compound  symmetry  system  functional  remark  result  expt.
K2AuSb  Cmcm  Cd substituting for Au, 1 in 8  HSE  -  calculated maximum gap around the Fermi energy 1.179 eV; calculated gap between the highest occupied and lowest unoccupied levels 0.000 eV  -
ilmenite nickel titanium oxide  -  Pb substitutional on Ti, substitution level 1/8  DD-PBE0  not the ground state  calculated maximum gap around the Fermi energy 2.815 eV; calculated gap between the highest occupied and lowest unoccupied levels 2.815 eV; total magnetization of the cell 16 μB; largest single-site spin moment (m<sub>max</sub>) 1.661 μB  -
hexagonal zinc telluride  P6<sub>3</sub>mc  P substitutional on Zn, substitution level 1/18  HSE  -  calculated maximum gap around the Fermi energy 1.060 eV; calculated gap between the highest occupied and lowest unoccupied levels 1.060 eV; total magnetization of the cell 1 μB; largest single-site spin moment (m<sub>max</sub>) 0.473 μB  ZnTe (P63mc): band gap 2.3 eV (nanostructure, micro-photoluminescence of single nanowires at room temperature)
rhombohedral Mg<sub>2</sub>Zn<sub>5</sub>STe<sub>6</sub>  R3m  neutral vacant Te site (site 6 of 6), 42-atom supercell  HSE  doubtful: the cells may differ in a second way, such as a distortion that only some of them made, so their differences needn't come from the stated change  calculated maximum gap around the Fermi energy 2.012 eV; calculated gap between the highest occupied and lowest unoccupied levels 2.012 eV  -
ScIn2AlN4  Amm2  neutral In vacancy, 32-atom cell  GGA-PBEsol  doubtful  calculated maximum gap around the Fermi energy 0.505 eV  -
monoclinic Pb<sub>4</sub>SnS<sub>5</sub>  C2/m  -  optB88-vdW  -  calculated maximum gap around the Fermi energy 0.405 eV; calculated gap between the highest occupied and lowest unoccupied levels 0.405 eV  Pb0.8Sn0.2S (alloy, Pnma): band gap 1.22 eV (295 K, diffuse reflectance)
cubic Ba<sub>4</sub>PbSn<sub>3</sub>O<sub>12</sub>  Im-3m  Ge substitutional on Sn, substitution level 1/6  r2SCANh  doubtful  calculated maximum gap around the Fermi energy 1.171 eV  -
Cd3Zn3S2Se4  Pm  -  MN12-SX  -  calculated maximum gap around the Fermi energy 1.668 eV; calculated gap between the highest occupied and lowest unoccupied levels 1.668 eV  -
orthorhombic cesium tribromide (CsBr<sub>3</sub>)  Pnma  I substitutional on Br (4-fold site), substitution level 1/24  r²SCAN  -  calculated maximum gap around the Fermi energy 2.398 eV; calculated gap between the highest occupied and lowest unoccupied levels 2.398 eV  -
cubic potassium tantalum oxide  -  -  GW (G0W0@HSE06)  -  calculated maximum gap around the Fermi energy 3.308 eV; calculated gap between the highest occupied and lowest unoccupied levels 3.308 eV  band gap 3.5 eV (n-type)
SnAs  -  sheet  DFT-LDA  -  calculated maximum gap around the Fermi energy 1.426 eV; calculated gap between the highest occupied and lowest unoccupied levels 1.426 eV  -
triclinic potassium hydrogen selenite (KHSeO<sub>3</sub>)  P-1  Cl substitutional on O (next to 1 H and 1 Se), substitution level 1/12  HSEsol  -  calculated maximum gap around the Fermi energy 2.363 eV; calculated gap between the highest occupied and lowest unoccupied levels 2.363 eV; total magnetization of the cell 1 μB; largest single-site spin moment (m<sub>max</sub>) 0.258 μB  -